Formula  Space group  Case  Method  Remark  Result  expt.
Sc2CuPdAl2  C2/m, #12  -  SevenNet-0 (machine-learned potential)  -  K0 105 GPa  -
Sc2ZrGaC  P4/mmm, #123  -  DFT (r2SCAN)  -  mass per unit volume 4.891 g/cc; average nearest-neighbor distance ⟨dNN⟩ 2.413 Å; unit cell dimension a 4.442 Å; unit cell dimension c 4.523 Å; average distance from the C site to its 6 nearest neighbors 2.234 Å  -
Ba2Zn3Ag  R-3m, #166  -  DFT-PBEsol  -  ρ0λ within the basal plane 10.84 10⁻¹⁶ Ω m²; ρλ product along [001] 12.14 10⁻¹⁶ Ω m²; polycrystalline Poisson's ratio ν (Hill average) 0.380; polycrystalline longitudinal sound velocity 2.806 km s⁻¹; transverse wave speed cT in a polycrystalline solid 1.236 km s⁻¹; θD from elastic constants 144.1 K  -
chromium dinitride  P63/mmc, #194  -  SOGGA11  -  calculated bandgap 0.80 eV  -
SrNbNO2  I4cm, #108  -  SevenNet-l3i5+D3(BJ) (machine-learned potential)  -  average volume per atom 13.5 Å^3/atom  -
tantalum phosphide  I41md, #109  -  vdW-DF2  -  calculated bandgap 0.00 eV  band gap 0 eV (metallic, no gap)
PtNi5  P-6m2  on the lattice of CoNi5  DFT (r2SCAN)  doubtful: the result may have an error that comes from the set-up or the analysis; without LO-TO splitting  ω_max(Γ) 301 1/cm  -
pyrite-type zinc peroxide  -  -3% biaxial strain in the (001) plane  HSE06+BSE  -  binding energy E_bind of the lowest momentum-direct exciton 1.160 eV; energy of the lowest optically active exciton 3.378 eV; refractive index at λ = 589 nm from the Bethe–Salpeter equation 1.922  -